In experiments on VN (Fm-3m), the volume is 8.82 Å³/atom (293 K, diffraction). According to r²SCAN, delta-vanadium mononitride has an average volume per atom of 8.7 A^3/atom. At the r²SCAN level, V8Co3Pd9 (Cm) (remark: doubtful) shows a calculated band gap E_g of 0.00 eV. At the HSE06 level, a neutral scandium vacancy in a sheet of Sc₂CF₂ (35-atom cell, from the pure elements) (remark: doubtful: it includes the strain energy of another functional's geometry) shows a formation energy E_f of 7.96 eV. Experimentally, Nb5GaSn2 (I4/mcm) has a band gap of 0 eV (a metal, no gap). At the r²SCAN level, Nb5GaSn2 (C2/c) shows a calculated band gap E_g of 0.00 eV. According to LDA, the (110) surface of CoNiCuAl (F-43m) (7.9 Å film) (remark: doubtful: it includes the strain energy of another functional's geometry) has a γ_surf of 2.42 J/m^2. According to SCAN, silver-site gold in Hf₃Mn₂Ag (P4/mmm) (1 in 4) has a near-Fermi-level density of states (DOS, window half-width ≈ 0.4 eV) of 0.594 states/eV per atom. At the LDA level, a neutral nickel vacancy in ScNiAlO₄ (Imma) (28-atom cell, from the pure elements) (remark: not the ground state; doubtful: it includes the strain energy of another functional's geometry) shows a formation energy E_f of 1.33 eV. According to PBEsol, polonium-site bismuth in polonium dioxide (Fm-3m) (1 in 16) (remark: doubtful: the moment doesn't fit the electron count, so bands are partly filled on this k-mesh) has a net magnetic moment of the simulation cell (spin only) of 0.556 Bohr magnetons and a maximum spin magnetic moment on a single atom of 0.080 Bohr magnetons. At the DD-r2SCANH level, gallium-site manganese (site 1 of 2) in hexagonal gallium sesquisulfide (1 in 12) shows a calculated HOMO-LUMO gap of 1.953 eV, a net magnetic moment of the simulation cell (spin only) of 4 Bohr magnetons and a maximum spin magnetic moment on a single atom of 4.431 Bohr magnetons. According to r²SCAN, tellurium-site bromine (next to 3 Hf) in a sheet of Hf₃SnSe₆Te₂ (1 in 6) has a substitution energy E_sub of -1.38 eV. According to HSE06, the (010) face of Ni₂CuAl₄ (Amm2) (4.1 Å film) has a WF of 4.34 eV. According to r²SCAN, the neutral hydrogen interstitial in Hf₃PtSe₈ (C2/m) (36-atom cell, from the pure elements) (remark: doubtful: it includes the strain energy of another functional's geometry) has a formation energy E_f of 0.90 eV. At the r²SCAN level, the neutral hydrogen interstitial in ordered Rb₀.₅K₀.₅PbI₃ (R3) (30-atom cell, from the pure elements) shows a formation energy E_f of 2.52 eV. According to PET-OMAD-S (machine-learned potential), aluminum-site indium in chalcopyrite copper aluminium diselenide (1 in 8) has a substitution energy E_sub of 0.87 eV. According to MACE-MPA-0 (machine-learned potential), Ca₃Cu₇Zn₂ (R-3m) has an incompressibility of 64 GPa. At the r²SCAN level, neutral interstitial lanthanum in SrLa₂AlO (P4/mmm) (30-atom cell) shows a near-Fermi-level density of states (DOS, window half-width ≈ 0.4 eV) of 0.583 states/eV per atom. According to SevenNet-0 (machine-learned potential), CuZn2P2O8 (P-1) has a heat of formation of -1.81 eV per atom. According to r²SCAN, TiPt₄Ni₃Si₈ (Pm) has a near-Fermi-level density of states (DOS, window half-width ≈ 0.4 eV) of 0.384 states/eV per atom. According to r²SCAN, selenium-site phosphorus in SrFe₂OSe₂ (Pmmn) (1 in 8) (remark: not the ground state) has a calculated HOMO-LUMO gap of 0.087 eV. At the PBEsol level, the (100) surface of VCo2NiSi5 (Imm2) (7.5 Å film) shows a near-Fermi-level density of states (DOS, window half-width ≈ 0.2 eV) of 0.407 states/eV per atom. According to r²SCAN, hafnium-site zirconium in rock-salt hafnium mononitride (Fm-3m) (1 in 27) (remark: doubtful) has a substitution energy E_sub of -0.18 eV. According to r2SCAN+SOC, the (11-20) surface of TaNb3C2N2 (P-6m2) (6.0 Å film) has a near-Fermi-level density of states (DOS, window half-width ≈ 0.2 eV) of 0.516 states/eV per atom. At the r²SCAN level, HfCuZn (P-6m2) shows a lattice constant a of 4.253 Å, a unit-cell edge length c of 3.008 Å, a density of 10.83 g cm⁻³, an average nearest-neighbour interatomic distance of 2.597 Å and a separation of the closest pair of atoms of 2.455 Å. Experiment gives In2S3 (β, I41/amd) a smallest direct gap of 2.03 eV (300 K, optical). According to HSE06, indium(III) sulfide (P2₁/m) has a calculated E_g^dir of 2.229 eV. According to PET-MAD-S 1.6 (machine-learned potential), V₂MoSi₂ (P4/mbm) has an average volume per atom of 13.5 A^3/atom. Experiment gives Y2O3 (Ia-3) a band gap of 5.6 eV (approximate). At the HSEsol level, cubic yttria shows a calculated widest DOS gap near the Fermi level E_F of 5.522 eV and a calculated HOMO-LUMO gap of 5.522 eV. At the SevenNet-0 (machine-learned potential) level, a neutral lanthanum-on-nickel antisite defect (6-fold site) in LaZrNi₈B₂ (P6/mmm) (36-atom cell, from the pure elements) shows a formation energy E_f of 1.41 eV. According to rVV10, Sn₅PbSe₈ (C2/m) has an average volume per atom of 28.1 A^3/atom. At the SG4 level, SrZnBiF (P4/nmm) shows a calculated HOMO-LUMO gap of 0.000 eV. At the LDA level, the (100) surface of Pd8SbSe2 (C2/m) (13.9 Å film) shows a near-Fermi-level density of states (DOS, window half-width ≈ 0.2 eV) of 0.490 states/eV per atom. According to LDA, Be₂SnPbSb₄ (I-4) (remark: doubtful: it includes the strain energy of another functional's geometry) has a mixing energy relative to BeSnSb₂ and BePbSb₂ in the I-42d structure of 0.733 meV/atom. At the r²SCAN level, the neutral hydrogen interstitial in Zn₇Al (C2/m) (32-atom cell) (remark: doubtful) shows a near-Fermi-level density of states (DOS, window half-width ≈ 0.4 eV) of 0.296 states/eV per atom.